- AlZn5Ni6 (space group #12): r2SCAN meta-GGA theoretical band gap 0.00 eV
- BeTi8Sn7F48 (space group Fm-3m): PBE0 theoretical band gap 4.52 eV
- Nb2Sn3CdO9 (space group #8): DD-r2SCANH with spin-orbit coupling theoretical band gap 3.54 eV
- SnNd8Ag7Cs16Br48 (space group #225): HSEsol (remark: 4f levels left out) theoretical band gap 0.00 eV
- TiCu7Sr16O28 (space group #1): r2SCAN+U theoretical band gap 0.84 eV
- ZnZr3C (space group #221): r2SCAN meta-GGA theoretical band gap 0.00 eV
- Ga3AlN4 (space group Cm): r2SCANh theoretical band gap 3.68 eV; vs observed: Ga3AlN4 (alloy, P63mc): band gap 3.95 eV (film, 106 nm, 300 K, spectroscopic ellipsometry)
- Ti2CaBaO6 (space group #225): HSE06 hybrid DFT theoretical band gap 3.30 eV
- CaPd2Zn9 (space group I41/amd): r2SCAN meta-GGA theoretical band gap 0.00 eV
- MoTa16Cr15O88 (space group #160): r2SCAN+rVV10 theoretical band gap 2.19 eV
- Ni3Tl2S4 (space group #69): HSE06 with spin-orbit coupling theoretical band gap 1.23 eV
- BaSrLa4O8 (space group Pmc21): DD-r2SCANH with spin-orbit coupling theoretical band gap 5.50 eV
- Al2GaN3 (space group #8), start: r²SCAN: GW (G₀W₀@r2SCAN) theoretical band gap 5.23 eV; vs observed: Al2GaN3 (alloy, P63mc): band gap 4.87 eV (film, optical transmittance and reflectance)
- copper vanadium telluride (space group #215): HSE06 hybrid DFT theoretical band gap 1.25 eV
- ilmenite-type TlSbO3: DD-r2SCANH with spin-orbit coupling theoretical band gap 4.02 eV
- In2MgGeN4 (space group #7): HSE06+D3 theoretical band gap 2.31 eV
- Bi8Pd4Ca3 (space group #55): revTPSS theoretical band gap 0.00 eV; vs observed: band gap 0 eV (orthorhombic Bi8Pd4Ca3 type, metallic, no gap)
- Mo17FeN36 (space group #8): HSE06 hybrid DFT theoretical band gap 0.00 eV
- Bi2Ti (space group #140): r2SCAN meta-GGA theoretical band gap 0.00 eV
- CdCaSeS (space group #156): HSE06 hybrid DFT theoretical band gap 1.68 eV
- γ-Ca2SiO4 (space group Pnma): HSE06 hybrid DFT theoretical band gap 5.97 eV
- Sn5Se2I6 (space group #12): G0W0 with spin-orbit coupling theoretical band gap 1.98 eV
- Ca5Pb2HgBr16 (space group Cm), no spin: HSEsol theoretical band gap 3.06 eV
- Al4GeC4 (space group #186): HSE06 hybrid DFT theoretical band gap 1.63 eV
- KC3O4N3 (space group #12): HSE06 hybrid DFT theoretical band gap 1.61 eV
- Hg2OBr2 (space group P-1): HSE06 hybrid DFT theoretical band gap 3.27 eV
- wurtzite indium(III) nitride: r2SCAN meta-GGA theoretical band gap 0.07 eV; vs observed: band gap 0.7 eV (wurtzite, 298 K, approximate)
- Cu3Ga3Te4Se2 (space group C2): HSE06 hybrid DFT theoretical band gap 1.31 eV
- ZnMg3Te4 (space group #215): HSEsol theoretical band gap 2.74 eV
- Ag3AsS4 (space group Pmn21): an optimally tuned hybrid with spin-orbit coupling theoretical band gap 1.87 eV
- Au7Pt3 (space group #12): r2SCAN meta-GGA theoretical band gap 0.00 eV
- N8H32SiTe3Br24 (space group #221): HSE06+D3 theoretical band gap 2.31 eV